r2SCAN+U gives Ta₃HfCu₃O₁₁ [C2/c] a V/N of 12 A^3/atom. r²SCAN gives InSr₃N₃ [P6₃/m] a bulk modulus B0 of 68 GPa. r²SCAN gives Al₂InScO₆ [P2₁/m] a volumetric mass density of 5.39 g/cm^3, an energy above the lowest-energy combination of other phases of 35 meV per atom and a cohesive energy of 6.11 eV atom⁻¹. r2SCAN+rVV10 predicts that GeSi₃C₄ [I-42m] has a bulk modulus B0 of 220 GPa. r²SCAN predicts that WMgLaKO₆ [Pc] has a bulk modulus B0 of 138 GPa. r²SCAN predicts that Ga₂TeSe [R3m] has a calculated band gap of 1.1 eV. When GaTe0.5Se0.5 (alloy, monoclinic, C2/m) is measured, the band gap is 1.8 eV (nanostructure, photoluminescence). r2SCAN+rVV10 gives the 1T-GeI₂(10-13) surface a specific surface energy of 0.2 J m⁻². r²SCAN predicts that GaIn₃Ge₁₀N₁₆ [P1] has a bulk modulus B0 of 168 GPa.